crystal	symmetry	functional	result	lab value
orthorhombic barium palladium selenide BaPdSe₂	Cmcm	r²SCAN+rVV10 shifted to the HSE06 gap	refractive index for 589 nm light polarised parallel to the a-axis 3.68; refractive index along the b axis at 589 nm 2.50; refractive index n_c at 589 nm 3.67	-
monoclinic lithium samarium dysprosium selenide Li₃Sm₂DySe₆	C2/m	r²SCAN shifted to the HSE06 gap	refractive index n for 589 nm light polarised normal to (001) 2.57; refractive index for 589 nm light polarised parallel to the a-axis 2.72; refractive index along the b axis at 589 nm 2.72	-
cotunnite-type SrH2	Pnma	r²SCAN shifted to the HSE06 gap	refractive index for 589 nm light polarised parallel to the a-axis 1.95; refractive index along the b axis at 589 nm 1.93; refractive index n_c at 589 nm 1.97	-
monoclinic C₄H₁₄O₈P₂Zn	C2/c	r²SCAN+rVV10 shifted to the HSE06 gap	refractive index n at 50° from [100] (λ = 589 nm) 1.55; refractive index along the b axis at 589 nm 1.55; refractive index at 589 nm at 24° to the c axis 1.57	-
triclinic strontium niobium oxide Sr₄Nb₂O₉	P1	r²SCAN shifted to the HSE06 gap	refractive index at 589 nm at 18° to the c axis 2.04; refractive index for 589 nm light polarised at an angle of 51° to the b-axis 2.08; refractive index n at 24° from [100] (λ = 589 nm) 2.09	-
orthorhombic BaMnO₄B	Pnma	r²SCAN+U shifted to the HSE06 gap	refractive index for 589 nm light polarised parallel to the a-axis 1.85; refractive index along the b axis at 589 nm 2.00; refractive index n_c at 589 nm 1.97	-
monoclinic yttrium manganese chromium oxide Y₂MnCrO₆	P2₁/c	r²SCAN+U shifted to the HSE06 gap	589 nm index of refraction with vibration direction approximately normal to (100) 2.19; refractive index along the b axis at 589 nm 2.24; refractive index at 589 nm at 4° to the c axis 2.26	-
Cs3Ca2NpS6	C2/m	r²SCAN+rVV10 shifted to the HSE06 gap	RI at 589 nm (close to the ab-plane normal) 2.29; refractive index for 589 nm light polarised at an angle of 36° to the b-axis 2.36; refractive index n at 35° from [100] (λ = 589 nm) 2.44	-
NaScSi2O6	C2/c	r²SCAN shifted to the HSE06 gap	refractive index n_c at 589 nm 1.67; refractive index along the b axis at 589 nm 1.69; n(589 nm) for E ⊥ bc 1.69	refractive index = 1.715 (at 589 nm, middle principal value, optical measurement), refractive index = 1.683 (at 589 nm, least principal value, optical measurement)
monoclinic thallium uranium tin selenide Tl₃USn₂Se₆	C2/m	r²SCAN+rVV10 shifted to the HSE06 gap	refractive index at 589 nm at 31° to the c axis 3.64; refractive index for 589 nm light polarised at an angle of 21° to the b-axis 3.87; refractive index n at 25° from [100] (λ = 589 nm) 3.92	-
monoclinic OsMnSb₂O₆	P2₁/c	r²SCAN+U shifted to the HSE06 gap	RI at 589 nm (close to the ab-plane normal) 2.54; refractive index along the b axis at 589 nm 2.60; refractive index n at 8° from [100] (λ = 589 nm) 2.65	-
orthorhombic barium manganese telluride Ba₂MnTe₃	Cmcm	r²SCAN+rVV10 shifted to the HSE06 gap	refractive index for 589 nm light polarised parallel to the a-axis 2.74; refractive index along the b axis at 589 nm 2.64; refractive index n_c at 589 nm 2.72	-